DFT results

When SrHoNiH5 (P2_13) is calculated with r²SCAN, the formation energy is -0.6 eV per atom.

We ran r2SCAN+rVV10 on Sm6Ni15Sb10 (P6_3/m) and found that its formation energy is -0.6 eV per atom.

When PrNiSi (I4_1md) is calculated with r²SCAN, the formation energy is -0.7 eV per atom.

We ran r2SCAN+U on YMnFeO5 (Pbam) and found that its formation energy is -2.5 eV per atom.

We ran r2SCAN+rVV10 on MgSi5P2 (P-4m2) and found that its formation energy is -0.2 eV per atom.

We ran r²SCAN on Sc8O6N (Fm-3m) and found that its formation energy is -2.8 eV per atom.

When PdBe4B (R3m) is calculated with r²SCAN, the formation energy is -0.2 eV per atom.

When antifluorite Mg2Si is calculated with r²SCAN, the formation energy is -0.2 eV per atom. Experimentally, Mg2Si (Fm-3m) has a formation enthalpy of -67 kJ/mol.